DFT results

| Crystal | Symmetry | System | Theory | Result | measured |
|---|---|---|---|---|---|
| SnMgO₂ | Imma | +3% biaxial strain in (001), no Poisson relaxation | rev-vdW-DF2 | mean nearest-neighbor separation 2.094 angstrom; shortest O–X distance (X in the first shell) 2.036 angstrom; maximum distance from O to its first-shell neighbors 2.268 angstrom | - |
| ordered Ba₀.₅Ca₀.₅TiO₃ | P4/mmm | under uniaxial strain of +1.6% in the [110] direction, other dimensions fixed | PBE | average electron effective mass 0.61 mₑ | - |
| ordered Ga₀.₆Al₀.₄As₀.₆Sb₀.₄ | I4̄m2 | +0.75% uniaxial strain parallel to [110] | PBE | mean transverse normal strain -0.225 % | - |
| LaGaIn₂O₆ | R3 | - | MACE-MPA-0+D3(BJ) (machine-learned potential) | C44 50.50 GPa; ν_VRH 0.324; v_L (polycrystal) 5.491 km/s; transverse acoustic velocity v_T in polycrystalline form 2.800 km/s; Debye temperature (elastic) 399.1 K | - |
| Pb₂ZrNbO₆ | Fm3̄m | +1.5% shear deformation between [110] and [001] | PBE | mean nearest-neighbor separation 2.189 angstrom; shortest Pb–X distance (X in the first shell) 2.817 angstrom; maximum distance from Pb to its first-shell neighbors 3.022 angstrom | - |
| AgBS₂ | R3m | - | PBE | crystal density 4.537 g/cc; mean nearest-neighbor separation 2.015 angstrom; cell length a 3.404 angstrom; c-axis lattice parameter 20.00 angstrom; average Ag-site bond length (4 nearest neighbors) 2.530 angstrom | - |
| defect chalcopyrite cadmium gallium telluride | - | - | PBE0 | computed minimum vertical band gap 2.401 eV | - |
| InY2AlN4 | P3m1 | -1% biaxial strain in the (0001) plane | LDA | average electron effective mass 0.19 mₑ | - |
| Sr₃CuFe₂O₆ | P4/mmm | (001) in-plane biaxial strain of +1.6% | PBE | magnetization M 0.55 μB per atom | - |
| AlAs | Fm-3m | on the lattice of SnAs | r2SCAN | DOS within ~0.2 eV of E_F 0.570 states/eV per atom; avg. Fermi velocity v_F 6.547 10⁵ m/s | - |
| MgCoF₄ | Cmmm | - | PET-OMat-S (machine-learned potential) | volume per atom 11.7 Å3/atom | - |
| PbGe5C2 | P3m1 | at 0.5 GPa | rev-vdW-DF2 | volume per atom 18.8 Å3/atom | - |
| NiCu | P6̄m2 | - | PET-OMat-S (machine-learned potential) | total energy with respect to the CuPt structure type 16.15 meV/atom | - |
| ordered MoS₀.₇₅Te₁.₂₅ | Pm | - | vdW-DF-cx | ΔH_f -0.43 eV per atom | - |
| TiGeSi | P2 | pressurized to 8 GPa | PBE | volume per atom 14.3 Å3/atom | - |
| Cu2SnS3 | Cc | - | PBEsol | cell length a 6.605 angstrom; lattice parameter b 11.44 angstrom; c-axis lattice parameter 6.631 angstrom; crystal density 4.817 g/cc; mean nearest-neighbor separation 2.299 angstrom; β (conventional cell) 109.7 ° | a = 6.66, b = 11.54, c = 6.66 Å (powder, XRD, on the paper's own axes), density = 4.708 g/cm³ (monoclinic, X-ray density) |